Formula  Symmetry  System  Functional  Remark  Result  experimental value
NiAs-type chromium monotelluride  -  spins ferromagnetic  DFT (PBE)  -  magnetic moment per atom 1.8 Bohr magnetons per atom  CrTe (NiAs-type hexagonal, P63/mmc): saturation moment per atom 1.15 μB (2 K, vibrating sample magnetometry)
W2Co  Fmmm, #69  -  PET-OMat-S (machine-learned potential)  -  V/N 14 Å³ per atom  -
B2 RuSc  Pm-3m  -  DFT (PBEsol)  -  Debye characteristic temperature from elastic data 366.0 K  -
ZnIn2Se4  I-4  +1% biaxial strain in the (001) plane  HSE06+D3(BJ)  -  calculated band gap 1.9 eV  unstrained ZnIn2Se4 (defect chalcopyrite, I-4): band gap 1.82 eV (298 K)
InYO3  P3m1, #156  -  DFT (r2SCAN)  doubtful: it includes the strain energy of another functional's geometry  ΔHf -2.7 eV/atom  -
CuZnO2  P-4m2  -  DFT (PBE)  -  minimum optical phonon frequency ω_min at the Γ point (imaginary modes negative) 106.1 cm^-1  -
CdFe2B2O7  R-3c, #167  -  PBE+U  -  ΔHf -2.1 eV/atom  -
HoNiGa  Pnma, #62  -  DFT (PBE)  -  V/N 18 Å³ per atom  volume 17.76 Å³/atom (diffraction)
V2MnCoAs2  R3m, #160  -3% biaxial strain in the (11-20) plane  DFT (PBE)  doubtful: the gap is so narrow that the bands may be crossed or inverted  calculated band gap 0.1 eV  -
zinc tin nitride  P3m1, #156  -  DFT (PBEsol)  -  V/N 14 Å³ per atom  -
sillimanite (Al2SiO5)  -  -  rSCAN  -  directionally averaged hole effective mass (harmonic mean) 2.507 m_e  -
V2SnSiH2  Pmm2  -  DFT (PBEsol)  -  V/N 11 Å³ per atom  -